Computed values

r2SCAN run on Ti₃SiC₂ (P6₃/mmc) finished: unit cell dimension a = 3.067 Å, unit-cell parameter c = 17.680 Å; vs expt.: a = 3.074, c = 17.68 Å (diffraction)
r2SCAN run on EuCdGeS₄ (Ama2) finished: unit cell dimension a = 10.247 Å, unit-cell edge length b = 10.164 Å, unit-cell parameter c = 6.470 Å
HSEsol run on Rh (Fm-3m) finished: unit cell dimension a = 3.749 Å; vs expt.: a = 3.796 Å (fcc, 293 K)
SCAN run on rock-salt KBr (Fm3̄m) finished: unit cell dimension a = 6.566 Å; vs expt.: a = 6.6 Å (NaCl type, 298 K)